Simulation summary

compound  symmetry  method  result  lab value
AgGa7Si8O28  P1  r2SCAN  volume 11.1 Å³/atom  -
Ni4In(100) surface  I4/m  r2SCAN  surface energy 1.71 J/m2  -
orthorhombic InVO4  -  first-order quasi-harmonic phonons in HSE06 (with r2SCAN's k-mesh correction)  volume at 300 K with vibrations by HSE06 13.74 Å³ per atom; share of the positive part of the expansion at 300 K that modes with a negative Grüneisen parameter cancel, by HSE06 7 %  volume = 13.53 Å³/atom (diffraction)
RbTlSe3  P21/c  r2SCANh  magnetic moment 0.00 μB/atom  -